Computed values

MACE-MPA-0 (machine-learned potential) run on CoHf (Pm-3m, no. 221), with the lattice vectors of TiCo (remark: without LO-TO splitting) finished: highest phonon wavenumber at q = 0 (without LO–TO splitting) = 212 cm^-1
rSCAN run on SiSn (Fmmm), -2.4% biaxial strain in the (010) plane (remark: without LO-TO splitting) finished: highest phonon wavenumber at q = 0 (without LO–TO splitting) = 448 cm^-1
GGA-PBE run on Al₃Ag (Pm-3m, no. 221), with the lattice vectors of CuAl₃ (remark: without LO-TO splitting) finished: highest phonon wavenumber at q = 0 (without LO–TO splitting) = 332 cm^-1
GGA-PBE run on LiSbO₂ (R-3m, no. 166) (remark: without LO-TO splitting) finished: highest phonon wavenumber at q = 0 (without LO–TO splitting) = 408 cm^-1
MACE-MPA-0 (machine-learned potential) run on In3GaAl2Sb6 (P-4m2), -1% biaxial strain in the (001) plane (remark: without LO-TO splitting) finished: highest phonon wavenumber at q = 0 (without LO–TO splitting) = 287 cm^-1
r²SCAN run on Co₂Sr (Fd-3m, no. 227) (remark: without LO-TO splitting) finished: highest phonon wavenumber at q = 0 (without LO–TO splitting) = 195 cm^-1
CHGNet 0.3.0 (machine-learned potential) run on LaSe (Fm-3m, no. 225), with the lattice vectors of LaS (remark: without LO-TO splitting) finished: highest phonon wavenumber at q = 0 (without LO–TO splitting) = 158 cm^-1
SevenNet-0 (machine-learned potential) run on Hf₃Ge₃N₈ (R3, no. 146) (remark: without LO-TO splitting) finished: highest phonon wavenumber at q = 0 (without LO–TO splitting) = 766 cm^-1
optB88-vdW run on ordered Si₀.₅Ge₀.₅ (P3m1, no. 156) (remark: without LO-TO splitting) finished: highest phonon wavenumber at q = 0 (without LO–TO splitting) = 466 cm^-1; vs experiment: Si0.5Ge0.5 (diamond-type random alloy, Fd-3m): highest zone-centre phonon 490 cm⁻¹ (film, 300 K, Raman scattering)
GGA-PBEsol run on ordered BaSe₀.₅S₀.₅ (P4/mmm, no. 123), ε_biax = +2.4% in the (001) plane (remark: without LO-TO splitting) finished: highest phonon wavenumber at q = 0 (without LO–TO splitting) = 156 cm^-1
PET-OMAD-S (machine-learned potential) run on GaAlSb2 (R3m), +2.4% biaxial strain in the (0001) plane, other dimensions held (remark: without LO-TO splitting) finished: highest phonon wavenumber at q = 0 (without LO–TO splitting) = 306 cm^-1
PW91 run on Ga₃W (I4/mmm, no. 139) (remark: without LO-TO splitting) finished: highest phonon wavenumber at q = 0 (without LO–TO splitting) = 196 cm^-1
GGA-PBE run on NbAlPb₂O₆ (P4/mmm, no. 123), ε_biax = +1% in the (001) plane (remark: without LO-TO splitting) finished: highest phonon wavenumber at q = 0 (without LO–TO splitting) = 701 cm^-1
PET-MAD-S 1.6 (machine-learned potential) run on Al₃YSb₄ (Pmm2, no. 25) (remark: without LO-TO splitting) finished: highest phonon wavenumber at q = 0 (without LO–TO splitting) = 351 cm^-1
LDA run on alpha-GeTe (R3m, no. 160), ε_biax = -2.4% in the (0001) plane (remark: without LO-TO splitting) finished: highest phonon wavenumber at q = 0 (without LO–TO splitting) = 149 cm^-1; vs experiment: unstrained GeTe (rhombohedral ferroelectric, R3m): highest zone-centre phonon 127 cm⁻¹ (Raman scattering)
LDA run on 1T-HfSe₂, uniaxial strain ε = +1.6% along [11-20] (remark: without LO-TO splitting) finished: highest phonon wavenumber at q = 0 (without LO–TO splitting) = 217 cm^-1
PET-MAD-S 1.6 (machine-learned potential) run on TiO₂-II (Pbcn, no. 60), under uniaxial strain of +1% in the [001] direction, other dimensions fixed (remark: without LO-TO splitting) finished: highest phonon wavenumber at q = 0 (without LO–TO splitting) = 790 cm^-1; vs experiment: unstrained TiO2 (rutile, P42/mnm): highest zone-centre phonon 826 cm⁻¹ (Raman)
Stillinger-Weber (force field) run on CdHgTe2 (R3m) (remark: without LO-TO splitting) finished: highest phonon wavenumber at q = 0 (without LO–TO splitting) = 198 cm^-1
GGA-PBE run on Al₃Co (P4/mmm, no. 123), uniaxial strain ε = -1.2% along [100] (remark: without LO-TO splitting) finished: highest phonon wavenumber at q = 0 (without LO–TO splitting) = 311 cm^-1
AM05 run on ZnPt₃ (Pm-3m, no. 221), with the lattice vectors of Ag₃Zn (remark: without LO-TO splitting) finished: highest phonon wavenumber at q = 0 (without LO–TO splitting) = 161 cm^-1
BLYP run on AgLi₃ (Fm-3m, no. 225), ε_biax = +2.4% in the (001) plane (remark: without LO-TO splitting) finished: highest phonon wavenumber at q = 0 (without LO–TO splitting) = 369 cm^-1
PET-MAD-S 1.6 (machine-learned potential) run on beta-Ge₃N₄ (remark: without LO-TO splitting) finished: highest phonon wavenumber at q = 0 (without LO–TO splitting) = 900 cm^-1; vs experiment: Ge3N4 (Fd-3m): highest zone-centre phonon 854 cm⁻¹ (polycrystal, Raman)
PET-OMat-S (machine-learned potential) run on cubic ZrCaO₃, at p = 3 GPa (remark: without LO-TO splitting) finished: highest phonon wavenumber at q = 0 (without LO–TO splitting) = 607 cm^-1
SevenNet-0 (machine-learned potential) run on Na2Sn2O3 (R-3m) (remark: without LO-TO splitting) finished: highest phonon wavenumber at q = 0 (without LO–TO splitting) = 653 cm^-1